Computed values

HSE06 run on AgBi3O6 (space group P21/c) finished: calculated smallest direct band-gap energy E_g,dir = 2.30 eV, calculated band gap with SOC = 2.17 eV
r²SCAN run on Sc4GaGe3O4 (space group P3m1) finished: intrinsic (phonon-limited) resistivity along the easy transport direction at 300 K = 34.03 uOhm cm
Boltzmann equation in PET-OMat, on a structure that the potential relaxed and DFT didn't run on Li2CuO2 (space group Immm), temperature: 300 finished: orientationally averaged κ_ph at T = 300 K from the BTE with MLIP force constants = 16.03 W m-1 K-1, highest principal lattice thermal conductivity at 300 K from the Peierls–Boltzmann equation with a machine-learned force field = 22.64 W m-1 K-1, phonon thermal conductivity κ_ph in the direction where it is lowest, from the Boltzmann equation with an ML potential at 300 K = 11.82 W m-1 K-1, lattice thermal conductivity anisotropy ratio κ_max/κ_min at 300 K (BTE, machine-learned potential) = 1.91, isotropic average of κ_l at 300 K in the absence of isotopic disorder (MLFF-based Boltzmann transport calculation) = 16.44 W m-1 K-1, phonon ⟨Γ/ω⟩ at 300 K (MLIP, BTE) = 1.90 %
Boltzmann equation in the hybrid HSE06 run on AgMn4O8 (space group Cm), temperature: 300 (remark: without scattering by spins, k-mesh untested) finished: average κ_L at 300 K (HSE06, BTE) = 13.99 W m-1 K-1, κ_L along the lowest-κ_L direction (HSE06, 300 K) = 4.27 W m-1 K-1, lattice thermal conductivity anisotropy κ_max/κ_min at 300 K (HSE06) = 7.3
r²SCAN run on Mg13Se7S6 (space group P63) finished: E_f = -1.6 eV per atom
r²SCAN run on ordered ZnGe0.5Si0.5N2 (space group P2_1) finished: lattice thermal conductivity along the a axis at 300 K from the Boltzmann transport equation with r2SCAN = 43.96 W m-1 K-1, lattice thermal conductivity along the b axis at 300 K (BTE, r2SCAN) = 53.13 W m-1 K-1, r2SCAN BTE lattice thermal conductivity along c at 300 K = 45.94 W m-1 K-1, Λ at κ_cum/κ_L = 0.5 (r2SCAN phonon BTE, 300 K) = 538.6 nm, isotope-pure κ_ph at T = 300 K, averaged over directions (BTE, r2SCAN) = 50.28 W m-1 K-1, r2SCAN BTE 4ph share of heat-carrying phonon scattering at T = 300 K = 3.5 %
r²SCAN run on beta-SrSi2 finished: bulk modulus = 58 GPa [lab value: SrSi2 (SrSi2 type, P4332): bulk modulus 50.3 GPa]
r²SCAN run on Ca2SnO4 (space group Pbca) finished: cell volume per atom = 14 A^3/atom [lab value: Ca2SnO4 (Pbam): volume 13.02 Å³/atom (diffraction)]
r²SCAN run on ZnPt3O7 (space group Pmn21) finished: shear modulus μ = 46.1 GPa, Young's modulus = 122 GPa
r²SCAN run on Pd6PH2 (space group P21/m) finished: net magnetization = 0.0 Bohr magnetons per atom
perturbation theory (r²SCAN) run on SnAs2 (space group Pbam), temperature: 300, bands: hse06, carriers: electrons, doping: 19 finished: electronic dielectric constant supplied to AMSET = 14.4
r²SCAN+rVV10 run on 1T-MoS2 (space group P-3m1), (10-12) surface (remark: perhaps lowered by a distortion) finished: surface energy σ = 0.3 J m-2